Calculated properties

crystal & symmetry & system & experimental value & functional & remark & result \\
\hline
Bi$_2$Sb$_2$SeTe$_5$ & P1, No. 1 & - & - & PBE0 & - & calculated band gap 0.98 eV \\
monoclinic Ga$_2$S$_3$ & - & - & formation enthalpy = -516.3 kJ/mol, or -1.07 eV/atom (298 K) & PBE & - & energy of formation -0.67 eV/atom \\
ordered Ga$_{0.5}$Al$_{0.5}$Sb(11-20) slab & R3m, No. 160 & 6.6 Å slab & - & PET-OMat-S+D3(BJ) (machine-learned potential) & - & surface energy 0.72 J/m2 \\
magnesium mercury zinc sulfide MgHgZnS$_3$ & P3m1, No. 156 & (11-20) facet, 6.0 Å slab & - & PBEsol & - & ionization energy 5.92 eV \\
magnesium zinc aluminum oxide MgZnAl$_4$O$_8$ & F-43m, No. 216 & neutral O-site vacancy (V$_{O}$) (next to 3 Al and 1 Mg), 28-atom simulation cell, with respect to the elemental phases & - & SevenNet-l3i5 (machine-learned potential) & - & defect formation energy 7.54 eV \\
ordered Sn$_{0.4}$Si$_{0.6}$C & R3m, No. 160 & Si-site Ga (Ga$_{Si}$) (site 2 of 3), 1 out of 9 & - & PBE & doubtful: it includes the strain energy of another functional's geometry & substitution energy 1.51 eV \\
niobium tungsten oxide Nb$_3$WO$_8$ & C222, No. 21 & - & - & revPBE & - & volume 11.9 Å³/atom \\
D019 Ti$_3$Ga & P6$_3$/mmc, No. 194 & - & a = 5.741 Å (D0_19 (Ni3Sn type)) & r2SCAN & - & lattice constant a 5.685 Å; lattice constant c 4.617 Å; density 5.483 g/cm³; mean distance to the nearest neighbour 2.778 Å; shortest distance between two atoms 2.768 Å \\
hafnium telluride HfTe$_2$ & C2/m, No. 12 & - & - & PBE+D3(BJ) & - & lattice constant a 6.732 Å; lattice constant b 3.883 Å; lattice constant c 6.564 Å; density 8.396 g/cm³; mean distance to the nearest neighbour 2.869 Å; mean distance from Hf to its 6 nearest neighbours 2.870 Å \\
ilmenite LiNbO$_3$(0001) slab & - & 9.5 Å slab & LiNbO3 (R3c): electron affinity = 1.5 eV & r2SCAN & - & electron affinity 2.54 eV \\
ordered Ta$_{0.4}$Nb$_{0.6}$N & Amm2, No. 38 & - & - & PBE & - & density of states within about 0.4 eV of the Fermi level 0.098 states/eV per atom \\
cubic Li$_3$Bi & - & Li-site Cd (Cd$_{Li}$) (next to 4 Bi and 4 Li), 1 out of 24 & - & SevenNet-0 (machine-learned potential) & - & substitution energy 1.00 eV \\
copper tin oxide CuSnO$_2$ & P4mm, No. 99 & two-dimensional crystal, 3L & - & PBE+D3(BJ) & - & mean distance to the nearest neighbour 2.028 Å; height between the outermost atoms 10.03 Å; mean spacing of the layers 4.240 Å \\
α-Si$_3$N$_4$ & - & Si-site Ga (Ga$_{Si}$) (site 2 of 2), 1 out of 12 & - & SCAN & doubtful: the moment doesn't fit the electron count, so bands are partly filled on this k-mesh & net spin moment of the cell 0.771 μB; largest spin moment on one atom 0.125 μB \\
SiGe & Pmm2 & (010) surface, 21.8 Å film, hydrogen-capped & Si0.5Ge0.5 (alloy, amorphous): optical gap = 1.43 eV (film, hydrogenated a-Si,Ge:H, about 50 at.% Ge, magnetron sputtered, Tauc plot) & HSE06@PBE & - & calculated band gap 1.36 eV \\
WMoAs2I2 & - & sheet & - & LDA & - & lattice constant a 3.385 Å; lattice constant b 6.076 Å; mean distance to the nearest neighbour 2.613 Å; height between the outermost atoms 10.23 Å; mean distance from W to its 8 nearest neighbours 2.705 Å \\
intermetallic Cu$_3$Sn(0001) slab & P6$_3$/mmc, No. 194 & 8.5 Å slab & - & WC & - & density of states within about 0.2 eV of the Fermi level 0.283 states/eV per atom \\
InCl & Cmcm & (001) surface, 11.3 Å film & - & HSE06@PBE & - & calculated band gap 2.35 eV \\
ordered ZnS$_{0.5}$Se$_{0.5}$ & P3m1, No. 156 & Zn-site In (In$_{Zn}$) (next to 1 S and 3 Se), 1 out of 18 & - & HSE06 & doubtful & net spin moment of the cell 1 μB \\
palladium nickel silicide PdNiSi$_2$ & Pmn2$_1$, No. 31 & (0 1 0) facet, 5.4 Å slab & - & LDA & - & work function 5.16 eV \\
omega-phase Ti & - & substitutional Sc dopant (Sc$_{Ti}$) (11-fold site), x_Sc = 5.56% & - & TPSS & - & density of states within about 0.4 eV of the Fermi level 1.141 states/eV per atom \\
ordered Cd$_{0.5}$Zn$_{0.5}$Te & P3m1, No. 156 & Zn-site Cu (Cu$_{Zn}$) (site 3 of 3), 1 out of 9 & - & PBE & doubtful & net spin moment of the cell 0.319 μB; largest spin moment on one atom 0.060 μB \\
antifluorite Li$_2$Se(1 1 1) slab & - & 3.4 Å slab & - & PBE0@PBE & - & calculated band gap 4.61 eV \\
platinum palladium silicide PtPdSi$_2$ & Pmn2$_1$, No. 31 & (1 0 0) facet, 5.3 Å slab & - & PBEsol & - & work function 4.77 eV \\
Mg$_2$SnGeO$_6$ & R3, No. 146 & Sn-site Sb (Sb$_{Sn}$), 1 out of 4 & - & PBE & - & lattice constant a 5.201 Å; lattice constant c 13.90 Å; mean distance from the doped site to its 6 nearest neighbours 2.150 Å; change in volume per atom 0.661 % \\
α-As$_2$Te$_3$ & C2/m, No. 12 & two-dimensional crystal, 2L & bulk As2Te3 (alpha, monoclinic, C2/m): band gap = 0.46 eV & HSE06@PBE & - & calculated band gap 0.89 eV \\
tin platinum selenide SnPt$_2$Se$_6$ & C2/m, No. 12 & Se-site Br (Br$_{Se}$) (next to 3 Pt), 1 out of 18 & - & PBE+D3(BJ) & - & lattice constant a 11.46 Å; lattice constant b 3.775 Å; lattice constant c 10.22 Å; mean distance from the doped site to its 3 nearest neighbours 2.675 Å; change in volume per atom 0.454 % \\
silver niobium sulfide Ag$_3$NbS$_4$ & P-43m, No. 215 & - & - & PET-MAD-S 1.6+D3(BJ) (machine-learned potential) & - & volume 27.2 Å³/atom \\
C54-TiSi$_2$ & - & neutral Si-site vacancy (V$_{Si}$), periodic cell with 36 atoms & - & PBE & - & density of states within about 0.4 eV of the Fermi level 0.459 states/eV per atom \\
zinc hafnium oxide ZnHfO$_3$ & R3c, No. 161 & (11-20) facet, 7.9 Å slab & - & PBEsol & - & calculated smallest direct gap 2.921 eV \\
tantalum oxide Ta$_2$O$_5$ & C2/m, No. 12 & neutral O-site vacancy (V$_{O}$) (site 1 of 3), periodic cell with 28 atoms & - & PBEsol & - & mean outward shift of the defect site's first shell of neighbours -0.248 Å; largest shift of a host atom 0.259 Å \\
ruthenium cobalt nickel silicide RuCo$_2$NiSi$_8$ & Cmmm, No. 65 & - & - & r2SCAN & - & calculated band gap 0.00 eV \\